{"formula": "SnCdO2", "sg": "#99", "case": "external pressure of 2 GPa", "xc": "rev-vdW-DF2", "cell volume per atom [Å³/atom]": 17.9}
{"formula": "In2GaAlN4", "sg": "Pm", "case": "+1% uniaxial strain along [001]", "xc": "PET-MAD-S 1.6 (machine-learned potential)", "E_strain [meV per atom]": 0.910, "applied uniaxial stress (σ > 0 for tension) [GPa]": 2.171}
{"formula": "ordered Ga0.5Al0.5N", "sg": "#31", "xc": "LDA", "cell volume per atom [Å³/atom]": 10.7}
{"formula": "SnGe2", "sg": "#156", "xc": "PBE+SOC", "remark": "doubtful: it includes the strain energy of another functional's geometry", "ΔEf [eV/atom]": 0.08}
{"formula": "TiW", "sg": "#65", "case": "biaxially strained by +1.6% in the (010) plane, cell otherwise fixed", "xc": "GGA-PBE", "remark": "without LO-TO splitting", "highest Γ-point phonon frequency [cm⁻¹]": 212}
{"formula": "rock-salt AgCl", "sg": "Fm-3m", "experimental value": "electronic permittivity = 4.04 (NaCl type), refractive index = 2", "xc": "r²SCAN+D4", "relative permittivity εr (electronic contribution, averaged over directions)": 4.573, "n_avg (long-wavelength limit, mean over directions)": 2.139, "linear birefringence (e-ray index minus o-ray index)": 0.000}
{"formula": "LaCeRu2Sn2", "sg": "#187", "xc": "RPBE", "density of states within about 0.4 eV of the Fermi energy [states/eV per atom]": 1.174}
{"formula": "GeSi3O8", "sg": "C2", "case": "at 8 GPa", "xc": "rigid-ion Morse (force field)", "frequency of the lowest Γ-point optical mode (negative values denote imaginary frequencies) [cm⁻¹]": 98.54}
{"formula": "AlBN2", "sg": "P-6m2", "case": "at 4 GPa", "xc": "rVV10", "remark": "doubtful", "direction-averaged hole mass mh (harmonic mean) [m_e]": 1.869}
{"formula": "ScB2N3", "sg": "#42", "xc": "rev-vdW-DF2", "direction-averaged hole mass mh (harmonic mean) [m_e]": 1.151}
{"formula": "HfTi5Si6", "sg": "#47", "case": "external pressure of 20 GPa", "xc": "GGA-PBEsol", "density of states within about 0.4 eV of the Fermi energy [states/eV per atom]": 0.498}
{"formula": "Se", "sg": "#51", "experimental value": "Se (phase not stated): density = 4.81 g/cm³ (printed as specific gravity)", "xc": "GGA-PBEsol", "density ρ [g/cc]": 6.008, "mean nearest-neighbour distance [angstrom]": 2.662, "length of lattice vector a [angstrom]": 7.866, "b [angstrom]": 2.782, "cell parameter along the c axis [angstrom]": 3.990, "mean bond length between the Se site and its 6 nearest neighbours [angstrom]": 2.797}
{"formula": "In2S3", "sg": "#166", "case": "biaxially strained by -0.75% in the (0001) plane", "experimental value": "unstrained In2S3 (beta, tetragonal, I41/amd): band gap = 2.0 eV (single crystal, optical absorption)", "xc": "HSE06@PBE", "calculated E_gap [eV]": 1.28}
{"formula": "CoPdNi2Ge4", "sg": "#6", "xc": "PET-OMat-S (machine-learned potential)", "remark": "without LO-TO splitting", "highest Γ-point phonon frequency [cm⁻¹]": 272}
{"formula": "Al3B5N8", "sg": "#156", "xc": "LDA", "density of states within about 0.4 eV of the Fermi energy [states/eV per atom]": 0.177}
{"formula": "Pd6TlBBi", "sg": "P-6", "xc": "WC", "density of states within about 0.2 eV of the Fermi energy [states/eV per atom]": 0.363}
{"formula": "Hf2ZrTiO8", "sg": "#10", "case": "under uniaxial strain of +1.5% in the [001] direction", "xc": "SevenNet-0+D3(BJ) (machine-learned potential)", "cell volume per atom [Å³/atom]": 12.2}
{"formula": "half-Heusler TiNiSi", "xc": "GGA-PBEsol", "remark": "without LO-TO splitting", "highest Γ-point phonon frequency [cm⁻¹]": 345}
{"formula": "Cd2HgS3", "sg": "#156", "case": "biaxially strained by +2% in the (0001) plane", "xc": "GW (G0W0@PBE)", "calculated E_gap [eV]": 0.66}
{"formula": "Li4Cr5Sn3O16", "sg": "Cm", "xc": "r²SCAN", "total magnetic moment per atom [Bohr magnetons per atom]": 0.50}
{"formula": "CeMo2CSi2", "sg": "P4/mmm", "xc": "MACE-MPA-0 (machine-learned potential)", "cell volume per atom [Å³/atom]": 16.2}
{"formula": "BiFeO3", "sg": "#99", "case": "biaxially strained by +4.5% in the (001) plane, cell otherwise fixed", "experimental value": "unstrained BiFeO3 (perovskite, R3c): ordered moment = 3.7 μB (for Fe, neutron diffraction)", "xc": "rev-vdW-DF2", "max. atomic spin moment ms [μ_B]": 3.738, "E_strain [meV per atom]": 39.09, "mean in-plane stress σ∥ (positive = tensile) [GPa]": 9.841}
{"formula": "Pb2SeCTe5", "sg": "#156", "xc": "rev-vdW-DF2", "remark": "doubtful: the result may have an error that comes from the set-up or the analysis", "average Pb-site bond length (first coordination sphere) [angstrom]": 3.187}
{"formula": "W2Mo2S5Se3", "case": "sheet", "xc": "LDA", "remark": "doubtful", "VBM depth below vacuum [eV]": 5.59}
{"formula": "Li4TiFe3O8", "sg": "#12", "xc": "r²SCAN", "max. atomic spin moment ms [μ_B]": 4.020}
{"formula": "VFeO2F2", "sg": "Pmc21", "xc": "r²SCAN", "max. atomic spin moment ms [μ_B]": 4.040}
{"formula": "Hf3GeO8", "sg": "Amm2", "case": "on the lattice of Hf3ZrO8", "xc": "GGA-PBEsol", "calculated minimum direct band gap [eV]": 2.078}
{"formula": "GePdO2", "sg": "P4/mmm", "xc": "MACE-MPA-0 (machine-learned potential)", "cell volume per atom [Å³/atom]": 12.4}
{"formula": "4H-GeC", "case": "relaxed from P63mc polymorph 2", "xc": "GFN1-xTB (tight binding)", "cell volume per atom [Å³/atom]": 12.4}
{"formula": "TlIn", "sg": "Imma", "xc": "GGA-PBE", "density of states within about 0.4 eV of the Fermi energy [states/eV per atom]": 0.535, "energy relative to the R-3m ordering [meV per atom]": 1.047}
{"formula": "CdHg3Zn2S6", "sg": "#156", "xc": "GGA-PBE", "remark": "doubtful: the gap is so narrow that the bands may be inverted", "direction-averaged hole mass mh (harmonic mean) [m_e]": 0.120}
{"formula": "YbTiWO6", "sg": "#99", "xc": "r²SCAN", "density of states within about 0.2 eV of the Fermi energy [states/eV per atom]": 0.673}